r²SCAN+rVV10 predicts that 2H-NbSe2 (space group P63/mmc) has a V/N of 22.7 Å^3/atom. In experiments on it, the volume is 21.44 Å³/atom (diffraction).
r2SCAN meta-GGA predicts that LuCoB2 (space group Pnma, #62) has a V/N of 10.8 Å^3/atom.
r2SCAN meta-GGA predicts that RuSb (space group P6_3/mmc, #194) has a V/N of 19.0 Å^3/atom. Experimentally, RuSb (Pnma) has a volume of 18.15 Å³/atom (diffraction).
LAK gives LiMgP (space group P-43m, #215) a V/N of 18.2 Å^3/atom.